{"formula": "tetragonal TiNiSi2", "sg": "P4/mmm", "case": "-3% biaxial strain in the (001) plane", "xc": "GGA-PBEsol", "density of states within about 0.2 eV of the Fermi level [states/eV per atom]": 0.514, "energy relative to the unstrained cell [meV/atom]": 23.61, "mean in-plane stress, positive in tension [GPa]": -10.40}
{"formula": "Ti2AlC MAX phase", "sg": "P63/mmc", "xc": "MS2", "formation energy [eV/atom]": -0.74}
{"formula": "Au2InGaO4", "sg": "C2/m", "case": "-3% uniaxial strain along [001]", "xc": "PET-MAD-S 1.6 (machine-learned potential)", "energy relative to the unstrained cell [meV/atom]": 6.006, "uniaxial stress, positive in tension [GPa]": -4.788}
{"formula": "LuSc3AlN5", "sg": "R3m", "xc": "GGA-PBE", "volume [Å³/atom]": 11.3}
{"formula": "monoclinic Mo2CoS4", "sg": "C2/m", "case": "+2% biaxial strain in the (010) plane, other dimensions held", "xc": "GFN1-xTB (tight binding)", "calculated band gap [eV]": 0.00}
{"formula": "Ruddlesden-Popper Sr2SnO4", "sg": "I4/mmm", "case": "+2% biaxial strain in the (001) plane, other dimensions held", "xc": "r²SCAN", "calculated smallest direct gap [eV]": 3.586, "experiment": "unstrained Sr2SnO4 (Cmce): optical gap = 4.6 eV (roughly, at an unstated temperature, by optical absorption)"}
{"formula": "SiGa", "sg": "I-4m2", "xc": "r²SCAN+rVV10", "density of states within about 0.2 eV of the Fermi level [states/eV per atom]": 0.422, "mean Fermi velocity [10⁵ m/s]": 11.53}
{"formula": "Bi4SeTe5", "case": "sheet, +3.6% uniaxial strain in its plane, at right angles to a shortest lattice vector", "xc": "GGA-PBE", "ionization energy [eV]": 5.35}
{"formula": "ZrSiC2", "sg": "R3m", "case": "+3% biaxial strain in the (0001) plane", "xc": "GW (G0W0@PBEsol)", "calculated smallest direct gap [eV]": 1.578}
{"formula": "Cd5ZnS5Se", "sg": "P3m1", "xc": "GGA-PBE", "lowest optical phonon at the zone centre (negative if imaginary) [cm⁻¹]": 25.68}
{"formula": "orthorhombic Li4BaPrCr8", "sg": "Ima2", "xc": "GGA-PBE", "volume [Å³/atom]": 17.3}
{"formula": "monoclinic WMo3S6Se2", "sg": "Pm", "case": "-1% uniaxial strain along [010]", "xc": "r²SCAN+D3(BJ)", "hole mass (harmonic mean over directions) [m_e]": 0.776, "energy relative to the unstrained cell [meV/atom]": 1.341, "uniaxial stress, positive in tension [GPa]": -2.203}
{"formula": "α-B", "sg": "R-3m", "case": "-0.8% biaxial strain in the (10-10) plane", "xc": "GW (G0W0@PBE)", "calculated band gap [eV]": 1.87, "experiment": "unstrained B (phase not stated): band gap = 1.55 eV (298 K)"}
{"formula": "2H-SnS2", "case": "+3.6% shear strain between [1-100] and [0001]", "xc": "PBE0", "calculated smallest direct gap [eV]": 3.401, "experiment": "unstrained SnS2 (CdI2 type (C6), P-3m1): smallest direct gap = 2.88 eV (direct transition, optical absorption)"}
{"formula": "tetragonal MgLaAlO4", "sg": "I4mm", "xc": "MACE-MPA-0 (machine-learned potential)", "remark": "without LO-TO splitting", "highest zone-center phonon frequency [cm-1]": 809}
{"formula": "CsCl-type HfCo", "case": "on the lattice of HfRu", "xc": "GGA-PBEsol", "net magnetic moment [μB/atom]": 0.43}
{"formula": "trigonal Ga2InP3", "sg": "P3m1", "case": "-0.75% biaxial strain in the (0001) plane", "xc": "GGA-PBEsol", "mean electron effective mass [m_e]": 0.09}
{"formula": "orthorhombic Fe2CuAl", "sg": "Pmmm", "xc": "MACE-MPA-0 (machine-learned potential)", "bulk modulus [GPa]": 143}
{"formula": "Cu2MnBr6", "case": "sheet, +0.75% biaxial strain in its plane", "xc": "LDA", "largest spin moment on one atom [μB]": 3.218}
{"formula": "cubic ZnTi", "sg": "Pm-3m", "case": "on the lattice of ZnLi", "xc": "GGA-PBEsol", "remark": "doubtful", "shear modulus (Hill average) [GPa]": 63.88, "Young's modulus (Hill average) [GPa]": 170.3, "elastic constant C11 [GPa]": 197.4, "Poisson's ratio (Hill average)": 0.333}
{"formula": "PtNiGeSi", "sg": "Pmc21", "xc": "GGA-PBE", "volume [Å³/atom]": 14.6}
{"formula": "triclinic Zr3Se2S4", "sg": "P-1", "case": "on the lattice of Sn3Se2S4", "xc": "LDA", "calculated band gap [eV]": 0.60}
{"formula": "rhombohedral CrNbCN", "sg": "R3m", "xc": "PET-OMat-S (machine-learned potential)", "volume [Å³/atom]": 10.1}
{"formula": "monoclinic SiGe", "sg": "Pm", "xc": "GFN1-xTB (tight binding)", "energy relative to the wurtzite structure [meV/atom]": -26.53}
{"formula": "Mg4SiGe", "sg": "R-3m", "case": "+1.6% biaxial strain in the (0001) plane, other dimensions held", "xc": "GGA-PBE", "remark": "without LO-TO splitting", "highest zone-center phonon frequency [cm-1]": 273}
{"formula": "Sc2FeSe4", "sg": "Fd-3m", "xc": "PET-OMat-S (machine-learned potential)", "shear modulus (Hill average) [GPa]": 15.70, "Young's modulus (Hill average) [GPa]": 43.38, "elastic constant C11 [GPa]": 83.46, "elastic constant C12 [GPa]": 49.57, "elastic constant C44 [GPa]": 14.92, "Poisson's ratio (Hill average)": 0.381}
{"formula": "cubic NdB6", "sg": "Pm-3m", "xc": "LDA", "net magnetic moment [μB/atom]": 0.49}
{"formula": "trigonal Ge2Ga2Te5", "sg": "P-3m1", "xc": "rVV10", "volume [Å³/atom]": 28.5}
{"formula": "WMoO6", "sg": "P4/mmm", "case": "at 12 GPa", "xc": "SCAN", "calculated smallest direct gap [eV]": 0.571}
{"formula": "monoclinic GaSb11", "sg": "Cm", "xc": "GGA-PBEsol", "volume [Å³/atom]": 28.6}
{"formula": "triclinic MnAlO3", "sg": "P-1", "xc": "MACE-MPA-0 (machine-learned potential)", "volume [Å³/atom]": 9.9}
{"formula": "PtNi3Ge4", "sg": "Pmc21", "xc": "WC", "volume [Å³/atom]": 14.1}